Simulation summary

trigonal BiMg4 [P-3m1, No. 164]
functional: HSE
remark: without LO-TO splitting
highest zone-center phonon frequency: 248 cm-1

rhombohedral TaTe2H [R3m, No. 160]
functional: rev-vdW-DF2
remark: without LO-TO splitting
highest zone-center phonon frequency: 929 cm-1

monoclinic Nb2Ba2O7 [C2/m, No. 12], pressure: 8 GPa
functional: r²SCAN
remark: without LO-TO splitting
highest zone-center phonon frequency: 868 cm-1

orthorhombic Ga2AgCaSi [Imm2, No. 44]
functional: GGA-PBEsol
remark: without LO-TO splitting
highest zone-center phonon frequency: 357 cm-1

trigonal SnSrTeO6 [P312, No. 149]
functional: GGA-PBEsol
remark: without LO-TO splitting
highest zone-center phonon frequency: 660 cm-1

monoclinic Hf2Ga2O7 [C2/m, No. 12]
functional: GGA-PBEsol
remark: without LO-TO splitting
highest zone-center phonon frequency: 789 cm-1

trigonal GeRu2O6 [P-31m, No. 162]
functional: GGA-PBEsol
remark: without LO-TO splitting
highest zone-center phonon frequency: 751 cm-1

tetragonal ScMgNO [P4/mmm, No. 123], pressure: 2.5 GPa
functional: r²SCAN
remark: without LO-TO splitting
highest zone-center phonon frequency: 566 cm-1

monoclinic CdZnSSe [Cm, No. 8], pressure: 1 GPa
functional: GGA-PBEsol
remark: without LO-TO splitting
highest zone-center phonon frequency: 306 cm-1

monoclinic ordered Sr0.5Ca0.5S2 [P2/c, No. 13]
functional: GGA-PBEsol
remark: without LO-TO splitting
highest zone-center phonon frequency: 445 cm-1

CaPbSO6 [P312]
functional: GGA-PBEsol
remark: without LO-TO splitting
highest zone-center phonon frequency: 699 cm-1

fergusonite lanthanum niobate, uniaxial strain ∥ [001]: +0.8%
functional: r²SCAN
remark: without LO-TO splitting
highest zone-center phonon frequency: 804 cm-1
measured: unstrained LaNbO4 (monoclinic fergusonite, C2/c): highest zone-centre phonon = 803.4 cm⁻¹ (powder, 300 K, Raman spectroscopy)